DFT results

DFT (PBEsol) gives lanthanum fluorosulfide (#194) a cell volume per atom of 19 Å³ per atom. Experiment gives LaSF (P4/nmm) a volume of 18.96 Å³/atom (diffraction).
DFT (PBEsol) gives TlSbCl6 (#12) a cell volume per atom of 31 Å³ per atom.